GeSc2S4 [Cmme] | PET-OMAD-S (machine-learned potential) (remark: doubtful: the cell's symmetry or starting geometry may have kept it from a lower structure) | energy relative to the I-4m2 order 1.900 meV/atom
AgCo2SbTe4 [I-42m] | SevenNet-l3i5 (machine-learned potential) | lowest optical phonon at the zone centre (negative if imaginary) 11.88 cm⁻¹
monoclinic Hf₂Fe₇ intermetallic [C2/m] | DFT-r2SCAN | density of states within about 0.2 eV of the Fermi level 0.508 states/eV per atom | spin polarisation near the Fermi level -6.77 % | largest spin moment on one atom 2.515 μB
NbAs [I41md], -0.75% uniaxial strain along [110] | PET-OMat-S (machine-learned potential) | volume 17.8 Å³/atom; vs observed: unstrained NbAs (I41md): volume = 17.39 Å³/atom (diffraction)